{"formula": "HfNiGe2Si2", "sg": "F222, no. 22", "xc": "PBE", "V/N [A^3/atom]": 16}
{"formula": "PbSrTi2O6", "sg": "P4/mmm, no. 123", "case": "under an applied pressure of 5 GPa", "xc": "PBE", "remark": "doubtful", "electron band mass [m_0]": 0.62}
{"formula": "MgZnCl4", "sg": "C2/m, no. 12", "case": "+0.8% (100) biaxial strain", "xc": "PBE+D3(BJ)", "V/N [A^3/atom]": 22}
{"formula": "MoSi2-type Au2Al", "sg": "I4/mmm", "xc": "PET-OMat-S (machine-learned potential)", "V/N [A^3/atom]": 17}
{"formula": "Sr2TiSnO6", "sg": "Fm-3m", "case": "+2% uniaxial strain along [110]", "xc": "PBEsol", "remark": "doubtful", "electron band mass [m_0]": 2.55}
{"formula": "face-centered cubic Co", "experimental value": "Co (cubic close-packed (fcc), nanocrystalline, Fm-3m): ordered moment 1.8 μB (film, 21.6 nm, for Co, 300 K, SQUID magnetometry)", "xc": "PBEsol", "average DOS within approximately ±0.2 eV of the Fermi level [states/eV per atom]": 1.122, "mean Fermi velocity ⟨vF⟩ [10⁵ m/s]": 3.862, "degree of spin polarisation around EF [%]": -73.22, "highest spin magnetic moment among all atomic sites [Bohr magnetons]": 1.706}
{"formula": "LiNbF3", "sg": "P6_3/mmc, no. 194", "xc": "AM05", "average DOS within approximately ±0.2 eV of the Fermi level [states/eV per atom]": 1.242}
{"formula": "Li2PbPAs", "sg": "P4mm, no. 99", "xc": "r2SCAN+D3(BJ)", "average DOS within approximately ±0.2 eV of the Fermi level [states/eV per atom]": 0.378}